Calculated properties

r2SCAN predicts that BiZrO4 (P-1) has a volume of 13 Å³ per atom.

r2SCAN predicts that Y4AuGa12 (Im-3m) has a volume of 19 Å³ per atom.

r2SCAN gives Al3Au3Sr (Pmmn) a volume of 20 Å³ per atom.

Experiment gives PdSe (P42/mbc) a volume of 19.50 Å³/atom (153 K, diffraction). r2SCAN predicts that PdSe (P42/m) has a volume of 20 Å³ per atom.

Experimentally, NaOCN (R3m) has a volume of 13.93 Å³/atom (diffraction). r2SCAN gives NaOCN (sodium cyanate) (R3m) a volume of 14 Å³ per atom.

r2SCAN gives Al4C2SSe (I-4) a volume of 16 Å³ per atom.

r²SCAN+rVV10 predicts that CdKLiTe2 (I-4m2) has a volume of 31 Å³ per atom.

r2SCAN predicts that dirhodium trioxide(II) has a volume of 10 Å³ per atom.

In experiments on RbBr (Fm-3m), the volume is 40.65 Å³/atom (diffraction). r2SCAN gives rock-salt RbBr (Fm-3m) a volume of 42 Å³ per atom.

r²SCAN+rVV10 gives As2S4Sb (P1) a volume of 25 Å³ per atom.

r²SCAN+rVV10 gives Bi4CdGa4S (R3m) a volume of 30 Å³ per atom.

r2SCAN predicts that Al2OTi3 (P4132) has a volume of 14 Å³ per atom.

HSE06+D3 predicts that AlSbSe3 (Cmc21) has a volume of 26 Å³ per atom.

PBE0 predicts that GaO3Sc (P-3c1) has a volume of 11 Å³ per atom.

r2SCAN gives InNaNbO12P3 (R-3) a volume of 14 Å³ per atom.

optB86b-vdW predicts that CdAs2 (cadmium diarsenide) (P63/mmc) has a volume of 22 Å³ per atom.